Simulation summary

Formula, Space group, Case, expt., Theory, Calculated bandgap energy [eV]
ScInN2, R-3m, -, -, GW (G0W0@PBE), 2.7
WNbS3Se, P3m1, -, -, GFN1-xTB (tight binding), 0.0
ringwoodite (dimagnesium silicate), -, -, "Mg2SiO4 (forsterite, Pnma): band gap = 7.8 eV", PBE, 4.8
BaNa2Si4, Ima2, -, -, PBE, 1.0
rutile ZnF2, P42/mnm, -, band gap = 7.0 eV, PBEsol, 3.4
zinc-blende CdS, F-43m, -, "band gap = 2.5 eV (cubic, 298 K)", HSE06@PBE, 2.0
Al3AsSb2, Imm2, -, -, HSE06@PBE, 1.6
MoZrC2, R-3m, [0001] axis strained uniaxially by -2.4%, -, optB88-vdW, 0.0
CuZr2Se4, Fd-3m, +1% equibiaxial strain in (110), -, PBEsol, 0.0
CuAu-I Al0.5Ga0.5As, -, [100] axis strained uniaxially by +0.5%, -, HSE06, 1.9
Be3HgO4, Amm2, -, -, r2SCAN+rVV10, 1.5
wurtzite boron nitride, -, [0001] axis strained uniaxially by +0.5%, "unstrained BN (hexagonal, P63/mmc): band gap = 5.96 eV (indirect)", HSE06@PBE, 6.6
SbBPAs, R3m, in the TlBPAs lattice, -, PBE, 0.0
ordered GeS0.5Te0.5, Cm, -1% equibiaxial strain in (100), -, HSE06@PBE, 0.8
cuprous tetrachloroaluminate, Cmmm, at 6 GPa, "CuAlCl4 (P-42c) at ambient pressure: optical gap = 4.3 eV (powder, diffuse reflectance edge)", GW (G0W0@PBE), 3.1
ScB3N4, C2/m, on the lattice of GaB3N4, -, r2SCAN+D3(BJ), 0.0
YLa5O9, P3m1, -2.4% equibiaxial strain in (0001), -, PBE, 3.7
MgZnAl4O8, F-43m, -, -, HSE06@PBE, 6.1
La2ScTiO6, Fm-3m, -, -, LDA, 0.0
InAlP2, P-4m2, -0.5% biaxial strain in the (001) plane, "Al0.5In0.5P (alloy, F-43m): smallest direct gap = 2.61 eV (film, 6e+17 carriers per cm³, p-type cladding layer in laser structure, photoreflectance)", GW (G0W0@PBE), 2.2
Bi2Sb2Se3STe2, Pm, -, -, LDA, 0.4
NbTaLi2O6, R3, -, -, LDA, 3.5
Al4YN5, I4/m, -, -, r2SCAN+rVV10, 3.0
In2GeSiO7, Cm, [100] axis strained uniaxially by -0.75%, -, PBE+D3(BJ), 2.5